Computed values

r2SCAN+rVV10 predicts that Sr5Te2S3 (#164) has a volume per atom of 31.0 Å³/atom.
r2SCAN predicts that Ni9Pt7 (#166) has a volume per atom of 13.1 Å³/atom.
r2SCAN+rVV10 predicts that K3NaIr8Zn4Ge8 (#99) has a volume per atom of 19.4 Å³/atom.
r2SCAN predicts that Ni3Ga2Ge (#191) has a volume per atom of 13.9 Å³/atom.
r2SCAN gives Al4Si3O12 (P21212) a volume per atom of 9.1 Å³/atom.
r2SCAN gives Hf2VCrC3 (#8) a volume per atom of 12.0 Å³/atom.
As measured, CaMoO4 (I41/a) has a volume of 12.98 Å³/atom (diffraction). r2SCAN+U predicts that CaMoO4 (Ia-3d) has a volume per atom of 14.8 Å³/atom.
r2SCAN+rVV10 gives Mg2SI2 (#165) a volume per atom of 27.4 Å³/atom.
r2SCAN gives PbZrO4 (Cmmm) a volume per atom of 13.5 Å³/atom.
r2SCAN predicts that CsNiPd3Te2 (#38) has a volume per atom of 24.8 Å³/atom.
r2SCAN+rVV10 predicts that MgAu2SiTe4 (#121) has a volume per atom of 30.1 Å³/atom.
As measured, SnNbS2 (P63/mmc) has a volume of 20.78 Å³/atom (diffraction). r2SCAN+rVV10 predicts that SnNbS2 (#166) has a volume per atom of 21.3 Å³/atom.
r2SCANh predicts that BeAl7Ta16O48 (#65) has a volume per atom of 10.6 Å³/atom.
r2SCAN predicts that Zn16Sn8Si8BiP31 (#1) has a volume per atom of 21.0 Å³/atom.
r2SCAN predicts that Hf6N (P-31m) has a volume per atom of 19.6 Å³/atom.
r2SCAN+rVV10 predicts that ScZr2Ir3SnTe2 (#8) has a volume per atom of 21.0 Å³/atom.
r2SCAN predicts that CuMg2AlS4 (Pmn21) has a volume per atom of 20.5 Å³/atom.
r2SCAN predicts that Zr2Ta3Hg2C4 (#164) has a volume per atom of 14.4 Å³/atom.
HSE06+D3 gives Cu3AsO4 (#8) (spin polarisation off) a volume per atom of 11.6 Å³/atom.
r2SCAN+D4 gives La2O2(CO3) (#15) a volume per atom of 14.3 Å³/atom.
r2SCAN+rVV10 gives HfTi3C4 (Pm-3m) a volume per atom of 10.7 Å³/atom.
r2SCAN predicts that YV17B36 (P6/mmm) (no spin) has a volume per atom of 8.0 Å³/atom.
r2SCAN gives CsBa7Hf8N16 (#38) a volume per atom of 18.1 Å³/atom.
HSEsol predicts that SnGe3Te4 (#160) has a volume per atom of 28.0 Å³/atom.
Experimentally, HfSi2 (Cmcm) has a volume of 16.23 Å³/atom (diffraction). r2SCAN gives C49 HfSi2 (Cmcm) a volume per atom of 16.2 Å³/atom.
r2SCAN predicts that CsBaAu2Al (Cmcm) has a volume per atom of 39.4 Å³/atom.
PBEsol gives LiGeB6 (#64) a volume per atom of 9.0 Å³/atom.
r2SCAN gives FeAlSi (#107) a volume per atom of 12.1 Å³/atom.
HSEsol gives Li2PbO2 (P-1) a volume per atom of 13.2 Å³/atom.
r2SCAN predicts that Ti3GaO (#63) has a volume per atom of 13.4 Å³/atom.
r2SCAN+U predicts that Mg2NiO4 (Cmmm) has a volume per atom of 10.0 Å³/atom.
r2SCAN predicts that Fe2NiAl3 (#10) has a volume per atom of 12.2 Å³/atom.